{"formula": "MnPdPtNi", "sg": "Pmmm", "case": "on the lattice of MnCoPtNi", "xc": "GGA-PBEsol", "total magnetic moment per atom [μ_B/atom]": 1.09}
{"formula": "tetragonal Na2MnCoAs2", "sg": "No. 115", "xc": "GGA-PBE", "remark": "doubtful", "total magnetic moment per atom [μ_B/atom]": 0.25}
{"formula": "cubic LuVO3", "sg": "No. 221", "xc": "WC", "remark": "doubtful", "total magnetic moment per atom [μ_B/atom]": 0.10}
{"formula": "CdCr2O4", "sg": "Fd-3m", "case": "on the lattice of CoCr2O4", "xc": "GGA-PBE", "total magnetic moment per atom [μ_B/atom]": 0.86}
{"formula": "orthorhombic CoNiF4", "sg": "No. 65", "case": "+3.6% (001) biaxial strain", "xc": "LDA+U", "remark": "doubtful: the cell isn't fully relaxed", "total magnetic moment per atom [μ_B/atom]": 0.17}
{"formula": "tetragonal TiMo3Co8", "sg": "No. 115", "xc": "SCAN", "total magnetic moment per atom [μ_B/atom]": 1.04}
{"formula": "monoclinic CoP2O6", "sg": "No. 15", "xc": "GGA-PBE", "total magnetic moment per atom [μ_B/atom]": 0.33}
{"formula": "tetragonal Na4IrO4", "sg": "No. 87", "case": "-3.6% strain applied along the [110] axis", "xc": "HSE", "total magnetic moment per atom [μ_B/atom]": 0.33}
{"formula": "Ti5MnSn5", "sg": "Immm", "xc": "GGA-PBE", "total magnetic moment per atom [μ_B/atom]": 0.13}
{"formula": "monoclinic VCuI2F", "sg": "No. 10", "case": "at the lattice parameters of VCuBr2F", "xc": "HSE03", "total magnetic moment per atom [μ_B/atom]": 0.00}
{"formula": "cubic La2RuAlO6", "sg": "No. 225", "xc": "r²SCAN", "total magnetic moment per atom [μ_B/atom]": 0.10}
{"formula": "rhombohedral K4CuP2", "sg": "No. 166", "case": "at the lattice parameters of K4CdP2", "xc": "PBEsol+D3", "total magnetic moment per atom [μ_B/atom]": 0.14}
{"formula": "orthorhombic SrCr2O4", "sg": "No. 31", "xc": "r²SCAN", "total magnetic moment per atom [μ_B/atom]": 0.00}
{"formula": "hexagonal LaPrZn6Si4", "sg": "No. 191", "case": "-1.2% (0001) biaxial strain", "xc": "r²SCAN", "total magnetic moment per atom [μ_B/atom]": 0.22}
{"formula": "trigonal CoAg", "sg": "No. 156", "case": "-1% (0001) biaxial strain", "xc": "GGA-PBEsol", "total magnetic moment per atom [μ_B/atom]": 0.84}
{"formula": "cubic Fe3Si", "sg": "No. 225", "xc": "MS2", "total magnetic moment per atom [μ_B/atom]": 1.04, "measured": "saturation moment per atom 1.2 μB (DO3, extrapolated to 0 K)"}
{"formula": "trigonal HfVSSe3", "sg": "No. 156", "case": "+1% strain applied along the [1-100] axis", "xc": "PBE+D3(BJ)", "total magnetic moment per atom [μ_B/atom]": 0.18}
{"formula": "Mn2TeSe", "sg": "R-3m", "case": "+4.5% shear strain between [11-20] and [0001]", "xc": "GGA-PBEsol", "total magnetic moment per atom [μ_B/atom]": 0.00}
{"formula": "Pb2MnS3", "sg": "C2/m", "case": "+1.6% biaxial strain in the (100) plane", "xc": "GGA-PBE", "total magnetic moment per atom [μ_B/atom]": 0.00}
{"formula": "tetragonal Fe5B2Si", "sg": "No. 140", "xc": "GGA-PBEsol", "total magnetic moment per atom [μ_B/atom]": 1.09, "measured": "saturation moment per atom 1.169 μB (tetragonal Cr5B3-type, powder, 10 K, M(H) magnetisation)"}
{"formula": "tetragonal FeTe", "sg": "No. 129", "xc": "rVV10", "total magnetic moment per atom [μ_B/atom]": 0.98}
{"formula": "trigonal TaMo3S5Se3", "sg": "No. 156", "case": "+3% biaxial (0001) strain at constant perpendicular cell length", "xc": "r2SCAN+rVV10", "remark": "doubtful: the run may have ended in a false, metastable or unconverged electronic or spin state", "total magnetic moment per atom [μ_B/atom]": 0.00}
{"formula": "CrGa4", "sg": "C2/m", "case": "+2% biaxial strain in the (001) plane, other dimensions held", "xc": "DFT-LDA", "total magnetic moment per atom [μ_B/atom]": 0.00}
{"formula": "tetragonal PtFeCo", "sg": "No. 107", "xc": "vdW-DF", "total magnetic moment per atom [μ_B/atom]": 1.62}